Calculated properties

Q: What does r²SCAN give for PtTe (P42/mmc)?
A: The calculated Eg is 0.00 eV.
Measurements on PtTe (orthorhombic) find a band gap of 0 eV (a metal, no gap).

Task: estimate the HSE result for TaBiCl8 (C2/c, No. 15).
Answer: calculated Eg 3.39 eV

Q: What does r²SCAN give for PtRhCo6 (Pmma, No. 51)?
A: The calculated Eg is 0.00 eV.

Task: estimate the r²SCAN result for AcS2 (P21/c).
Answer: calculated Eg 1.35 eV

Task: estimate the GW (G0W0 from r2SCAN) result for LiLuN4O12 (I-4, No. 82) (start: r²SCAN).
Answer: calculated Eg 9.04 eV

Task: estimate the r2SCAN+rVV10 result for Bi2Ni4S (P1, No. 1).
Answer: calculated Eg 0.00 eV

Q: What does HSE give for CsAgI2 (Cmcm)?
A: The calculated Eg is 3.22 eV.

Task: estimate the r2SCAN+rVV10 result for Mn2BaSb2 (I4/mmm, No. 139).
Answer: calculated Eg 0.47 eV
As measured, it has a band gap of 0.41 eV (tetragonal ThCr2Si2-type, four-probe electrical resistivity).

Q: What does r²SCAN give for In6SrLi6Ge6 (R-3m, No. 166) (non-spin-polarized)?
A: The calculated Eg is 0.00 eV.

Q: What does r²SCAN give for TaSn2Tl2O5 (Cmmm, No. 65)?
A: The calculated Eg is 0.00 eV.

Q: What does r²SCAN give for Pd6FeNa (Fm-3m, No. 225)?
A: The calculated Eg is 0.00 eV.

Q: What does HSE give for ReO3-type ZrCaF6?
A: The calculated Eg is 9.25 eV.

Q: What does r²SCAN give for ZrGe3 (Cmcm, No. 63)?
A: The calculated Eg is 0.00 eV.

Task: estimate the r2SCAN+rVV10 result for Mn2ZnSiS5 (I4/mmm, No. 139).
Answer: calculated Eg 0.71 eV

Task: estimate the HSE result for Sc2GeSe4 (Fd-3m).
Answer: calculated Eg 1.25 eV

Task: estimate the r²SCAN result for Ta2YLaO8 (C2, No. 5).
Answer: calculated Eg 4.61 eV

Task: estimate the HSE result for Sn3O4 (P21/c, No. 14).
Answer: calculated Eg 2.49 eV
Experiment gives Sn3O4 (P21/c) a band gap of 2.46 eV (powder, nanostructure, UV-vis diffuse reflectance).

Q: What does r2SCAN+rVV10 give for TiGeMoS4 (P-1)?
A: The calculated Eg is 0.19 eV.

Q: What does r2SCAN+rVV10 give for Al2MgSe4 (P2, No. 3)?
A: The calculated Eg is 2.12 eV.

Task: estimate the HSE result for NaSi2N3 (Cmc21, No. 36).
Answer: calculated Eg 5.77 eV

Q: What does r²SCAN give for Fe6SeO12 (R-3, No. 148)?
A: The calculated Eg is 1.24 eV.

Task: estimate the r²SCAN result for Ta5ZrC2 (P4mm, No. 99).
Answer: calculated Eg 0.00 eV

Q: What does HSE give for AlMg2CuTe4 (I-42m, No. 121)?
A: The calculated Eg is 2.54 eV.

Task: estimate the HSE result for TcSrO3 (Cmc21, No. 36).
Answer: calculated Eg 2.69 eV

Q: What does HSE give for Hg3As4O12I2 (P-1, No. 2)?
A: The calculated Eg is 2.16 eV.

Q: What does r²SCAN give for Hf2PdO6 (P42/mnm, No. 136)?
A: The calculated Eg is 1.01 eV.

Task: estimate the r2SCAN+rVV10 result for In2Co3P4 (I4/mmm, No. 139).
Answer: calculated Eg 0.00 eV

Q: What does GW (G0W0 from r2SCAN) give for P2O5 (C2)?
A: The calculated Eg is 9.10 eV.
Experiment gives P2O5 (amorphous) an optical gap of 8.6 eV (UV absorption edge).

Task: estimate the r2SCAN+rVV10 result for MoV2S6 (P3m1, No. 156).
Answer: calculated Eg 0.00 eV

Task: estimate the HSE result for MoWY2N6 (Fm-3m, No. 225).
Answer: calculated Eg 0.00 eV

Task: estimate the r²SCAN result for GeRu2O5 (Cmc21, No. 36).
Answer: calculated Eg 0.00 eV

Q: What does HSEsol give for AlCa2AsO6 (P21/c, No. 14)?
A: The calculated Eg is 5.04 eV.